DFT results

AlB4Sb5 (space group R3m) | TM | volume: 19.5 Å³ per atom
Ba2OsO6 (space group P-3m1) | SevenNet-l3i5+D3(BJ) (machine-learned potential) | volume: 14.6 Å³ per atom
Mg2Zn4Se4STe (space group P1) | GGA-PBEsol | volume: 23.9 Å³ per atom
MgZn2Ge3As6 (space group C2) | optB86b-vdW (remark: doubtful: it includes the strain energy of another functional's geometry) | energy of formation: -0.13 eV per atom
In3Al2GaSb6 (space group P31m), +1.5% biaxial strain in the (0001) plane | r2SCAN meta-GGA | volume: 32.9 Å³ per atom
V2NiSi2 (space group Immm) | PBEsol+DMFT | largest lasting moment of a d shell in the paramagnet: 0.200 μB | largest instantaneous moment of a d shell: 1.900 μB | mass enhancement of the quasiparticles: 1.298
Mn3Si (space group Pm-3n) | WC | net moment: 0.35 μB per atom
BeZnTe2 (space group R3m), +1.5% biaxial strain in the (0001) plane | DFT-LDA | volume: 24.6 Å³ per atom
ordered AlSb0.5As0.5 (space group P-4m2), 2/2 superlattice | r2SCAN meta-GGA | mean lattice thermal conductivity at 300 K: 38.40 W/(m K) | lattice thermal conductivity across the c axis at 300 K: 42.97 W/(m K) | lattice thermal conductivity along the c axis at 300 K: 29.26 W/(m K) | mean lattice thermal conductivity at 300 K with a single isotope of each element: 39.16 W/(m K)
ordered TiZn0.75Hg0.25 (space group I4/mmm) | r2SCAN meta-GGA | lowest optical phonon at the zone centre (negative if imaginary): 85.75 cm⁻¹
Sc2InAlN4 (space group C2/m), under uniaxial strain of -2.4% in the [100] direction | GGA-PBEsol | volume: 10.7 Å³ per atom
CaAl2Se4 (space group I422) | AM05 (remark: doubtful: it includes the strain energy of another functional's geometry) | energy of formation: -1.18 eV per atom
TiAlSi (space group P-62m), same cell size and shape as ScAlSi | optB88-vdW | density of states within about 0.2 eV of the Fermi level: 0.861 states/eV per atom
Sn3Ge (space group Fm-3m) | SCAN+rVV10 (remark: doubtful: the k-mesh, or the interpolation on it, may be too coarse) | density of states within about 0.2 eV of the Fermi level: 0.481 states/eV per atom | mean Fermi velocity: 13.48 10⁵ m/s
rock-salt TaC (space group Fm-3m), +3% axial strain along [111] at fixed cross-section | N12 | lowest optical phonon at the zone centre (negative if imaginary): 555.6 cm⁻¹
SrPdAuSi2 (space group I-4m2), +2.4% uniaxial strain along [110] | vdW-DF2 | volume: 21.4 Å³ per atom
ScCo4Zn (space group F-43m), under uniaxial strain of +1.5% in the [111] direction | HSE06 hybrid DFT | density of states within about 0.2 eV of the Fermi level: 0.386 states/eV per atom | spin polarisation near the Fermi level: 19.30 % | largest spin moment on one atom: 1.966 μB | energy relative to the unstrained cell: 1.390 meV/atom | uniaxial stress, positive in tension: 2.075 GPa
Li7TaO6 (space group R3), under uniaxial strain of -1.2% in the [0001] direction | AM05 | theoretical band gap: 4.44 eV
ordered Zn0.5Hg0.5S (space group P-4m2) | ωB97X (remark: doubtful: it includes the strain energy of another functional's geometry) | energy of mixing from ZnS and HgS in the F-43m structure: 18.14 meV/atom
B2NP (space group R3m), +4.5% biaxial strain in the (10-10) plane | SevenNet-l3i5 (machine-learned potential) | volume: 8.6 Å³ per atom
beta-Ga2O3 (space group C2/m), under uniaxial strain of +1% in the [010] direction | WC | volume: 10.7 Å³ per atom [experiment: unstrained Ga2O3 (C2/m): volume = 10.44 Å³/atom (273 K, diffraction)]
CdHg2Zn2Se5 (space group R3m) | DFT-LDA | volume: 25.3 Å³ per atom
Hf6SeS5 (space group P-62m) | LAK (remark: doubtful: it includes the strain energy of another functional's geometry) | energy of mixing from HfSe and HfS in the P63/mmc structure: 10.65 meV/atom
CsLi2P (space group R-3m) | GGA-PBEsol | elastic constant C13: 0.37 GPa | elastic constant C33: 44.45 GPa | elastic constant C44: 4.97 GPa | Poisson's ratio (Hill average): 0.231
Ag2AuCu5 (space group Cmmm) | vdW-DF-cx | density of states within about 0.4 eV of the Fermi level: 0.293 states/eV per atom
B2 RhAl (space group Pm-3m) | SCAN | volume: 12.9 Å³ per atom
ZrNbV2Ge2 (space group P4mm) | PET-OMAD-S (machine-learned potential) | elastic constant C11: 183.9 GPa | elastic constant C12: 190.7 GPa | elastic constant C13: 93.28 GPa | elastic constant C33: 310.3 GPa | elastic constant C44: 78.14 GPa
HfZrTiTeS5 (space group P1) | HSE06+D3(BJ) | energy of formation: -1.61 eV per atom
Zr3BN (space group R32) | r2SCAN meta-GGA | resistivity from phonons at 300 K (in the basal plane): 145.8 μΩ cm | resistivity from phonons at 300 K (along c): 92.60 μΩ cm | electron-phonon coupling constant λ: 0.688 | electrons' mean free path at 300 K: 1.952 nm
InSnI2Br (space group Cm) | GGA-PBEsol | volume: 37.9 Å³ per atom
MoVSe4 (space group P-6m2) | RPA@r2SCAN | energy of formation: -0.76 eV per atom
Ge2Si3C3 (space group P3m1), [11-20], [1-100] shear strain component = +1.5% | r2SCAN+SOC | theoretical band gap: 0.00 eV